{"formula": "Ti3AlH", "sg": "Pm-3m", "case": "(111)-oriented surface", "xc": "r²SCAN", "WF [eV]": 4.42}
{"formula": "Ti2ZnN", "sg": "P63/mmc", "case": "(0001) surface", "xc": "GGA-PBEsol", "surface energy γ [J/m²]": 1.95}
{"formula": "Ba3Pd4P4", "sg": "Pmmm", "case": "(112)-oriented surface", "xc": "r²SCAN", "remark": "on (112), S next to Ba, H to Pd", "r2SCAN energy of H2S fragments coadsorbed on neighboring sites [eV]": -0.82, "r2SCAN transition-state energy for H2S dissociation [eV]": -0.719}
{"formula": "Sc2Co", "sg": "I4/mcm", "xc": "r²SCAN", "V/N [Å^3/atom]": 18.7, "experimental value": "volume = 19.04 Å³/atom (diffraction)"}
{"formula": "FeSi3", "sg": "P21/m", "xc": "r²SCAN", "V/N [Å^3/atom]": 13.6}
{"formula": "TlUF6", "sg": "Fm-3m", "case": "(100)-oriented surface", "xc": "r2SCAN+rVV10", "surface energy γ [J/m²]": 0.08}
{"formula": "Ba2Ru7O18", "sg": "P-1", "xc": "r²SCAN", "site magnetic moment (max.) [μB]": 1.20, "magnetization [T]": 0.00}
{"formula": "ZrGe16Si15S48", "sg": "P1", "xc": "HSE", "calculated band gap E_g [eV]": 2.63}
{"formula": "Ti2PdCu2", "sg": "P4/nmm", "xc": "r²SCAN", "enthalpy of formation [eV per atom]": -0.32}
{"formula": "Sm2Ta2O7Cl2", "sg": "C2/m", "xc": "r²SCAN", "B_0 [GPa]": 143}
{"formula": "Sr3In4O9", "sg": "R32", "case": "(01-12)-oriented surface", "xc": "r²SCAN", "surface energy γ [J/m²]": 0.92}
{"formula": "Ca16MnSi7O32", "sg": "P1", "xc": "r²SCAN", "remark": "the magnetic order is undecided", "net magnetization [μB/atom]": 0.05}
{"formula": "Mg3TeO6 (magnesium orthotellurate)", "sg": "R-3", "xc": "DD-r2SCANH with spin-orbit coupling", "calculated band gap E_g [eV]": 6.96}
{"formula": "Nd2W3O12 (neodymium(III) tungstate)", "sg": "Pbcn", "xc": "r²SCAN", "remark": "4f levels left out", "calculated band gap E_g [eV]": 5.06}
{"formula": "Li4Ni3Ti5O16", "sg": "Cm", "case": "(110) surface", "xc": "r2SCAN+U+rVV10", "remark": "may be polar", "surface energy γ [J/m²]": 1.08}
{"formula": "ScAlCO", "sg": "R-3m", "xc": "r2SCAN+rVV10", "enthalpy of formation [eV per atom]": -1.95}
{"formula": "HfGeTe3", "sg": "Pnma", "xc": "r2SCANh", "calculated minimum direct band gap [eV]": 0.75, "calculated band gap in the presence of spin-orbit coupling [eV]": 0.56, "theoretical density [g/cm³]": 6.29, "energy above the convex hull of competing phases [meV per atom]": 26}
{"formula": "Ba4Ti3O10", "sg": "Fmm2", "xc": "HSE", "calculated minimum direct band gap [eV]": 4.23, "theoretical density [g/cm³]": 5.99, "energy above the convex hull of competing phases [meV per atom]": 12}
{"formula": "CuCdGaS3", "sg": "Cm", "case": "neutral vacant S site, S-rich", "xc": "r²SCAN", "E_form [eV]": 2.45}
{"formula": "BeCdSi2P4", "sg": "I-4", "xc": "NEVPT2", "Co²⁺ ⁴T_1(F) absorption band energy [eV]": 1.141, "Co²⁺ ⁴A_2 → ⁴T_1(P) transition energy [eV]": 2.50}
{"formula": "RaPd2P4", "sg": "I4/mmm", "case": "(211)-oriented surface", "xc": "RPBE", "energy of hydrogen adsorption with the revised Perdew–Burke–Ernzerhof (RPBE) functional [eV]": 0.23}
{"formula": "YRh4Ga3", "sg": "R-3m", "xc": "r²SCAN", "modulus of rigidity (G) [GPa]": 55, "elastic modulus [GPa]": 148}
{"formula": "Ag2ZnSiS4", "sg": "I-42m", "xc": "r²SCAN", "theoretical density [g/cm³]": 4.37, "energy above the convex hull of competing phases [meV per atom]": 34, "cohesive energy [eV per atom]": 3.54, "experimental value": "Ag2ZnSiS4 (monoclinic, Pc): density = 4.366 g/cm³ (calculated from X-ray cell)"}
{"formula": "LiTaO2", "sg": "P63/mmc", "case": "interstitial Cu atom", "xc": "r²SCAN", "ΔV on adding one Cu atom [Å3]": 15.9, "change in total magnetic moment of the cell on adding one Cu atom [μB]": 0.00}
{"formula": "SmSF", "sg": "P4/nmm", "xc": "r²SCAN", "self-trapped hole (STH) level above E_v [eV]": 0.58, "hole self-trapping energy [eV]": 0.03}
{"formula": "BaAgSeF", "sg": "P4/nmm", "case": "(103)-oriented surface", "xc": "r²SCAN", "surface energy γ [J/m²]": 0.59}
{"formula": "RbLi3Se2", "sg": "C2/m", "xc": "r2SCAN+rVV10", "V/N [Å^3/atom]": 22.9}
{"formula": "Fe29InO40", "sg": "I-4", "xc": "r2SCAN+U", "V/N [Å^3/atom]": 10.9}
{"formula": "HoGaO3", "sg": "Pnma", "xc": "r²SCAN", "V/N [Å^3/atom]": 10.8}
{"formula": "CaAgAsO4", "sg": "Cmcm", "case": "(010)-oriented surface", "xc": "the study of adsorption in HSE06 (starting from r2SCAN's structures)", "adsorption energy E_ads of H2O calculated with the HSE06 hybrid functional [eV]": -1.01, "adsorption energy E_ads of NH3 calculated with the HSE06 hybrid functional [eV]": -0.89, "HSE06 adsorption energy difference (H2O minus NH3) [eV]": -0.12}
{"formula": "Rb2MnH6", "sg": "Fm-3m", "xc": "r2SCAN+rVV10", "elongation of the Wulff shape": 1, "particle flatness (Wulff model)": 1, "weighted surface energy of the Wulff shape [J/m²]": 0.19, "formation energy at a particle size of 5 nm [eV per atom]": -0.191}
{"formula": "PaMnSi", "sg": "Pnma", "case": "(101)-oriented surface", "xc": "r²SCAN", "ΔE_O* (r2SCAN) [eV]": -3.25, "ΔE_N* (r2SCAN) [eV]": -2.95, "r2SCAN adsorption energy of N relative to that of O [eV]": 0.299}